Calculated properties

| crystal | space group | case | method | remark | result | experiment |
|---|---|---|---|---|---|---|
| Sn3SeS2 | P-3m1 | - | r2SCAN+rVV10 | - | CIE L* 81; color coordinate a* 0.00; b* -4; CIELAB chroma C* 4 | - |
| YNi2Al3 | No. 191 | - | r²SCAN | - | CIE L* 73; color coordinate a* 1; b* -3; CIELAB chroma C* 3 | - |
| Sr2Rh3As2 | C2/m | - | r²SCAN | - | second-order elastic constant C11 123 GPa; second-order elastic constant C12 46.3 GPa; second-order elastic constant C13 40.5 GPa; second-order elastic constant C22 135 GPa; second-order elastic constant C23 68.3 GPa; second-order elastic constant C33 146 GPa | - |
| Eu2Pb | No. 62 | - | r²SCAN | - | atomic volume 34.1 Å³ per atom | volume 35.52 Å³/atom (diffraction) |
| Sc2CrC2 | C2/m | - | r²SCAN | - | formation energy from the elements -0.44 eV/atom | - |
| C16H12F3NO4 | P-1 | - | r2SCAN+rVV10 | - | me* 4.50 m_e | - |
| Ge3Si13 | No. 1 | - | HSE06 | - | computed minimum direct band gap 1.22 eV; computed band-gap energy (incl. SOC) 1.07 eV | - |
| Ba8Ag2Sn | P1 | 119Sn Mössbauer spectrum | r²SCAN | - | isomer shift at Sn nuclei (CaSnO3 or SnO2 standard) 1.98 mm/s; Mössbauer quadrupole splitting of tin 0.52 mm/s; EFG Vzz (Sn) -6.24 ×10²¹ V/m²; EFG asymmetry (Sn) 0.13 | - |
| K2LiCoCl6 | No. 164 | - | r²SCAN | - | band gap Eg neglecting spin-orbit coupling (r2SCAN) 1.84 eV | - |
| Sr5Au2Ge2 | No. 64 | - | r²SCAN | - | 5d-projected electron count per Au site in the occupied bands 9.9; occupied Au 5d band centre relative to EF -4.69 eV; 4s-projected electron count per Ge site in the occupied bands 1.7; occupied Ge 4s band centre relative to EF -7.76 eV; 4p-projected electron count per Ge site in the occupied bands 3.9; occupied Ge 4p band centre relative to EF -1.50 eV | - |
| La4V5Si4O22 | No. 2 | - | r2SCAN+U | - | second-order elastic constant C44 85.6 GPa; second-order elastic constant C55 53.7 GPa; second-order elastic constant C66 97.8 GPa; second-order elastic constant C14 1.7 GPa; second-order elastic constant C15 1.0 GPa; second-order elastic constant C16 4.7 GPa | - |
| Cu2CdSiSe2S2 | No. 5 | - | r²SCAN | - | EFG Vzz (Si) -0.37 ×10²¹ V/m²; EFG asymmetry (Si) 0.14; EFG Vzz (Se) 22.5 ×10²¹ V/m²; EFG asymmetry (Se) 0.25; EFG Vzz (S) 9.34 ×10²¹ V/m²; EFG asymmetry (S) 0.28 | - |
| Mg5Zr | No. 123 | - | r²SCAN | - | bulk modulus K 48 GPa | - |
| AgS4 | No. 12 | - | r2SCAN+rVV10 | - | second-order elastic constant C44 8.6 GPa; second-order elastic constant C55 40.1 GPa; second-order elastic constant C66 6.9 GPa; second-order elastic constant C15 -22.3 GPa; second-order elastic constant C25 -17.9 GPa; second-order elastic constant C35 -41.8 GPa | - |
| Ca2NiRuO6 | C2/m | 99Ru Mössbauer spectrum | r²SCAN | - | isomeric shift of ruthenium referred to Ru metal 0.23 mm/s; eQV_zz(Ru) 0.32 mm/s; EFG Vzz (Ru) 4.09 ×10²¹ V/m²; EFG asymmetry (Ru) 0.22 | - |
| K2MoCl4F2 | No. 2 | - | HSE06 | - | computed minimum direct band gap 1.99 eV | - |
| CsTbZnSe3 | No. 63 | - | r2SCAN+rVV10 | - | EFG Vzz (Cs) 5.43 ×10²¹ V/m²; EFG asymmetry (Cs) 0.47; absolute value of eQV_zz/h at the cesium nucleus 0.451 MHz; highest Cs NQR frequency 0.094 MHz; EFG Vzz (Zn) -3.84 ×10²¹ V/m²; EFG asymmetry (Zn) 0.20 | - |
| Sr3ScZr2As6 | No. 12 | - | r2SCAN+rVV10 | - | atomic volume 24.9 Å³ per atom | - |
| PrGdAg2O4 | No. 164 | - | HSE06 | 4f levels left out | computed E_gap 3.89 eV | - |
| Mn2Co2NiRhGa2 | P-4m2 | - | r²SCAN | - | CIE L* 77; color coordinate a* -1; b* 5; CIELAB chroma C* 5 | - |
| HfPdCu | No. 129 | - | r²SCAN | - | DOS at EF 0.32 per eV per atom | - |
| CaAu5Al | No. 119 | - | r²SCAN | - | real part of the dielectric constant at a wavelength of 633 nm -9.1; imaginary permittivity ε″ at 633 nm 17 | - |
| ErCuSn | No. 194 | - | r²SCAN | - | ε2^inter(3 eV) 9.7; ε2^inter(5 eV) 9.7 | - |
| BaNpO2(PO4)·H2O | No. 14 | - | r²SCAN | - | magnetic moment per atom 0.00 μB per atom | - |
| CdAs2 (cadmium diarsenide) | No. 92 | - | r2SCAN+rVV10 | - | average QTAIM charge of Cd 0.54 e; average QTAIM charge of As -0.27 e | - |
| Sr2Pd5Cu2Bi | No. 127 | - | r²SCAN | - | formation energy from the elements -0.49 eV/atom | - |
| SrCuF5 | No. 15 | - | r²SCAN | - | 3d-projected electron count per Cu site in the occupied bands 8.6; VBM-referenced center of mass of the occupied Cu 3d partial DOS -3.38 eV; 2p-projected electron count per F site in the occupied bands 5.7; VBM-referenced center of mass of the occupied F 2p partial DOS -1.89 eV | - |
| ScCoIr2Ga4 | No. 166 | - | r²SCAN | - | free-carrier plasma frequency 3.28 eV; r.m.s. Fermi speed 3.61 ×10⁵ m/s; λ × ρ0 19.9 ×10⁻¹⁶ Ω m²; lowest Drude plasma frequency 1.77 eV; ωp,max 3.82 eV; product of resistivity and electron mean free path along the most favourable axis 15.0 ×10⁻¹⁶ Ω m² | - |
| C10H12N4O5S | No. 1 | - | r2SCAN+rVV10 | - | computed minimum direct band gap 3.49 eV | - |
| Y4Ir3Ge | No. 25 | - | r²SCAN | - | width of the energy range where the principal components of Re ε differ in sign 0.00 eV; mean ε2 over 800–2500 nm (interband only, no Drude term) 41 | - |
| Be2PN3 | No. 36 | - | r2SCAN shifted to the HSE06 gap | - | photon energy hν at the 1 per micron onset of direct absorption 6.98 eV; computed absorption threshold measured from the band-gap energy 0.65 eV; photon energy hν at the 10 per micron onset of direct absorption 7.56 eV; coefficient of direct absorption for 589 nm light 0.00 per μm; theoretical maximum power conversion efficiency of a 0.5 μm thick solar cell from direct absorption 0.0 % | - |
| Hg2IrBr8 | No. 12 | - | r2SCAN+rVV10 shifted to the HSE06 gap | - | computed absorption threshold measured from the band-gap energy 0.07 eV; photon energy hν at the 10 per micron onset of direct absorption 0.95 eV; coefficient of direct absorption for 589 nm light 3.1 per μm; theoretical maximum power conversion efficiency of a 0.5 μm thick solar cell from direct absorption 26.8 % | - |